Simulation summary

Formula; Space group; experiment; Theory; Result
Ac2CoFeO6; P4/mmm; -; r2SCAN with spin–orbit coupling; "orbital moment of Co with magnetisation in the [−0.06 0 1] direction 0.015 μ_B; orbital moment of Fe with magnetisation in the [−0.06 0 1] direction 0.023 μ_B; μ_orb of Co (spins ∥ b) 0.010 μ_B; μ_orb of Fe (spins ∥ b) 0.022 μ_B"
Rb₃K₃NiBr₈; R3̄m; -; r2SCAN+U+rVV10; electron effective mass m* 8.30 m_e
Sr4Ag2N; I4/mmm; -; DFT (r2SCAN); "volume-normalized absorption cross section of a small nanosphere in water (400–700 nm) 29 μm²/μm³; volume-normalized absorption cross section of a small nanosphere in water (700–1350 nm) 13 μm²/μm³"
AlB2-type chromium diboride; -; ordered moment = 0.5 μB (hexagonal C32 (AlB2-type), single crystal, for Cr, neutron scattering); DFT (r2SCAN); max. atomic-sphere spin moment ms 1.91 μ_B
MgZnGa3; P21/m; -; DFT (r2SCAN); "color coordinate L* 92; colour parameter a* 0.00; colour coordinate b* 0.00; CIELAB chroma C* 0.00"
TlNi₂SbO₆; R3; -; r2SCAN+U; "in-plane electron effective mass m*ab 0.28 m_e; electron effective mass along the c axis 0.27 m_e"
LaFeGe₂; P1̄; -; DFT (r2SCAN); "principal component of the electric field gradient at the lanthanum site -1.81 ×10²¹ V/m²; La-site field-gradient asymmetry parameter 0.71; absolute value of the nuclear quadrupole coupling constant of lanthanum 9.00 MHz; highest NQR transition frequency for La 1.83 MHz; principal component of the electric field gradient at the iron site 3.76 ×10²¹ V/m²; Fe-site field-gradient asymmetry parameter 0.45"
Ba₆NpO₈; Fm3̄m; -; DFT (r2SCAN); enthalpy of formation -3.0 eV atom⁻¹
Ca₂Pt₄Ge₃Bi; P4̄m2; -; DFT (r2SCAN); "optical dielectric constant (real part, 633 nm) -8.2; imaginary part of the relative permittivity at 633 nm 12"
γ-ZrP (Zr(H₂PO₄)(PO₄)·2H₂O); -; -; r2SCAN+rVV10 shifted to the HSE06 gap; "real part of the refractive index for E ∥ b at 589 nm 1.58; principal index of refraction at λ = 589 nm with vibration direction 22° from c 1.58; n (λ = 589 nm, E at 11° to a) 1.60"
Sc₄AuGeO; Cmcm; -; DFT (r2SCAN); "interband contribution to ε2 at 0.5 eV 20; interband contribution to ε2 at 0.75 eV 40; interband contribution to ε2 at 1 eV 38; interband contribution to ε2 at 1.25 eV 27; interband contribution to ε2 at 1.5 eV 18; interband contribution to ε2 at 2 eV 15"
RbSrMgBr₅; C2/c; -; r2SCAN+rVV10; "effective hole mass 7° away from the [101] direction 8.1 m_e; b-axis hole effective mass 12 m_e; effective hole mass 12° away from the [101̄] direction 17 m_e"